Formula, Space group, Case, Method, Remark, Result, observed
Ti2Ru7, Fmmm, -, BEEF-vdW, -, density of states within about 0.2 eV of the Fermi level 1.292 states/eV per atom, -
ordered CdS0.75Se0.25, "Pm, #6", +4.5% shear strain between [100] and [001], HSE06 hybrid DFT, -, mean distance to the nearest neighbour 2.562 Å; shortest distance from Se to its first shell of neighbours 2.634 Å; longest distance from Se to its first shell of neighbours 2.661 Å, -
Na3Mn2BiO6, "C2, #5", -, r2SCAN meta-GGA, -, volume 12.2 Å³ per atom, -
Sb4Se3, "R-3m, #166", +3% biaxial strain in the (0001) plane, rev-vdW-DF2, -, "energy relative to the unstrained cell 11.24 meV/atom; mean in-plane stress, positive in tension 2.152 GPa", -
Au2CoGeS4, "Pmn2_1, #31", -, PET-OMat-S (machine-learned potential), not the ground state; doubtful: it relaxed to a cell whose proportions differ from the given one's by over 8%, energy of formation -0.12 eV per atom, -
Ti4FeAl2O, "P-3m1, #164", -, SevenNet-l3i5 (machine-learned potential), -, lowest optical phonon at the zone centre (negative if imaginary) 48.75 cm⁻¹, -
CO2, "P4_2/mnm, #136", started as P41212, HSE06+D3, doubtful: two programs disagree under rVV10, volume 15.2 Å³ per atom, "CO2 (Pa-3): volume 14.82 Å³/atom (150 K, diffraction)"
Ga2AlB3N6, P-62m, -, PET-OMat-S+D3(BJ) (machine-learned potential), without LO-TO splitting, top optical phonon 1261 cm⁻¹, -
Ga2Al5As4Sb3, "R3m, #160", -, HSE06 hybrid DFT, -, calculated band gap 0.52 eV, -
Au2HgGeS3Se, "Cm, #8", -, DFT (PBEsol), -, energy of formation -0.12 eV per atom, -
NiAg2Mn2O6, R3, -, HSE06 hybrid DFT, -, largest spin moment on one atom 2.982 μB, -
Ta2W3N5, "Amm2, #38", at 5 GPa, r2SCAN meta-GGA, -, density of states within about 0.2 eV of the Fermi level 0.368 states/eV per atom, -
Rb2CuTlF6, "Fm-3m, #225", -, r2SCAN meta-GGA, -, volume 16.4 Å³ per atom, -
Pd6AuCu2Sn3, "Pmmm, #47", -1.5% biaxial strain in the (010) plane, DFT (PBEsol), without LO-TO splitting, top optical phonon 211 cm⁻¹, -
B4As3P, "P-43m, #215", -, B1WC, -, calculated smallest direct gap 2.018 eV, -
ZrSiGe2, "Pmm2, #25", -, TASK, -, density of states within about 0.2 eV of the Fermi level 0.113 states/eV per atom, -
V7Si, I4/mmm, -, mTASK, -, reflectance at 589 nm 46.76 %; refractive index at 589 nm 3.033; extinction coefficient at 589 nm 2.554; refractive index at 193 nm 1.104; extinction coefficient at 193 nm 2.326, -
WRu2Ni3Al4, "P4mm, #99", +2% uniaxial strain along [110], DFT (PBEsol), -, volume 12.7 Å³ per atom, -
Cs3NbO8, "I-42m, #121", on the lattice of Rb3NbO8, HSE06 hybrid DFT, -, mean distance to the nearest neighbour 1.855 Å; mean distance from the Cs site to its first shell of neighbours 3.097 Å, -
La3YLu2O9, P3m1, "-3% biaxial strain in the (10-10) plane, other dimensions held", HSE06 hybrid DFT, -, calculated smallest direct gap 5.410 eV, -
Mg3Ga2O6, R3m, -, HSEsol, doubtful, hole mass (harmonic mean over directions) 2.239 m_e, -
HRhS2, "Pmn2_1, #31", -, HSE06+D3, -, calculated band gap 1.45 eV, -
Zn3SiSe2F6, "P-3m1, #164", -, HSE06+D3, -, calculated smallest direct gap 4.290 eV, -
PdCuSn6, "P-1, #2", -, PET-OMat-S (machine-learned potential), -, shear modulus (Hill average) 12.96 GPa; Young's modulus (Hill average) 36.03 GPa; Poisson's ratio (Hill average) 0.390; longitudinal speed of sound in a polycrystal 3.099 km/s; transverse speed of sound in a polycrystal 1.316 km/s; elastic Debye temperature 152.6 K, -
Mg2InVO6, "R3, #146", -, r2SCAN meta-GGA, -, energy of formation -2.53 eV per atom, -
ordered Ti0.5Hf0.25Zr0.25Rh3, "I4/mmm, #139", -, r2SCAN meta-GGA, -, energy of formation -0.72 eV per atom, -
Co2Cu4AgNi, "Pmm2, #25", -, DFT (PBEsol), -, density 9.555 g/cm³; mean distance to the nearest neighbour 2.468 Å; lattice constant a 2.547 Å; lattice constant b 3.527 Å; lattice constant c 10.42 Å; mean distance from the Ni site to its 12 nearest neighbours 2.492 Å, -
PtCo2PdNi4, Pmmm, -, EAM (force field), -, volume 11.8 Å³ per atom, -
BaScIn2O6, "R-3, #148", -, MACE-MPA-0 (machine-learned potential), -, volume 16.2 Å³ per atom, -
Sr6SnO8, "Fm-3m, #225", -, HSE06 hybrid DFT, -, calculated band gap 3.96 eV, -
CaMgHg2Al2, "P-3m1, #164", -, HSE06 hybrid DFT, doubtful: it includes the strain energy of another functional's geometry, energy of formation -0.26 eV per atom, -
Ta8Cd, "I4/mmm, #139", -, PET-OMAD-S (machine-learned potential), -, shear modulus (Hill average) 40.96 GPa; Young's modulus (Hill average) 113.9 GPa; elastic constant C11 197.5 GPa; elastic constant C12 163.6 GPa; elastic constant C13 155.5 GPa; elastic constant C33 212.1 GPa, -